Calculated properties

Crystal, Space group, experiment, Method, Remark, Result
MgWO₄, P4̄3m, "MgWO4 (P2/c): optical gap 4.17 eV (at an unstated temperature, by ultraviolet–visible spectroscopy, on a sample made by solid-state reaction)", HSE, -, calculated energy band gap 6.16 eV
La₈LuSc₇SbAsSe₁₂S₈Br₂ (102̄) surface, P1, -, r²SCAN, may be polar, surface energy σ 0.70 J m-2